When Ge2SbTe5Y (P3m1) (on the lattice of ScGe2SbTe5) is calculated with rVV10, the elastic constant C33 is 77.68 GPa and the elastic constant C44 is 36.72 GPa.

When BrCdNZn (R3m) is calculated with PET-OMat-S+D3(BJ) (machine-learned potential), the frequency of the lowest Γ-point optical mode (negative values denote imaginary frequencies) is 36.66 cm-1.

We ran PBE+D3(BJ) on ordered NbReSe3.5Te0.5 (Pm) and found that its mean Nb-site bond distance (CN = 6) is 2.584 Å.

We ran MACE-MPA-0 (machine-learned potential) on FeN2V (P-4m2) (-1% uniaxial strain along [100]) and found that its E_strained − E_unstrained is 0.422 meV/atom and its axial stress under uniaxial loading (tensile positive) is -1.386 GPa.

We ran MACE-MPA-0+D3(BJ) (machine-learned potential) on trigonal Se (P3121) and found that its frequency of the lowest Γ-point optical mode (negative values denote imaginary frequencies) is 84.14 cm-1.

We ran GGA-PBEsol on CsKNiF6 (F-43m) and found that its hole eff. mass (directional harmonic avg.) is 4.667 m0.

When CHfN3Ti3 (Amm2) is calculated with GGA-PBE, the volume is 10.3 Å3/atom.

When Co2IrTa (P4/mmm) is calculated with GGA-PBEsol, the volume is 12.7 Å3/atom.

We ran CHGNet 0.3.0 (machine-learned potential) on tetragonal NaNbO3 (P4/mbm) (-1% biaxial strain in the (110) plane) and found that its volume is 12.3 Å3/atom. When unstrained NaNbO3 (Pbcm) is measured, the volume is 11.92 Å³/atom (diffraction).

We ran DFT-LDA on fluorite-type O2Sn and found that its volumetric mass density is 7.778 g cm⁻³, its average nearest-neighbor distance ⟨d_NN⟩ is 2.186 Å, its cell length a is 5.049 Å and its mean Sn-site bond distance (CN = 8) is 2.186 Å. When O2Sn (tetragonal, hexagonal or orthorhombic) is measured, the density is 6.95 g/cm³.

When GaLaSe3 (R-3c) is calculated with PET-OMAD-S (machine-learned potential), the volume is 24.1 Å3/atom.

We ran PBE+D3(BJ) on CdI2-type HfSe2 (-0.5% biaxial strain in the (0001) plane) (remark: doubtful: the gap is so narrow that the bands may be inverted) and found that its effective mass of electrons is 0.38 m0.

When Se2SnZn (P4/mmm) is calculated with GGA-PBE, the volume is 21.8 Å3/atom.

When CuAu-ordered GaP0.5As0.5 (P-4m2) (-0.5% biaxial strain in the (001) plane) is calculated with PET-OMAD-S (machine-learned potential), the E_strained − E_unstrained is 0.367 meV/atom and the average of the two in-plane principal stresses (tension taken as positive) is -0.553 GPa.

When Mn2O4Rb3 (Cmcm) is calculated with PBE+U, the largest local spin magnetic moment μ_spin is 3.680 μ_B.

We ran DFT-LDA on ordered Ge1.5Si1.5N4 (C2) (+3% shear strain between [010] and [001]) (remark: doubtful) and found that its hole eff. mass (directional harmonic avg.) is 1.263 m0.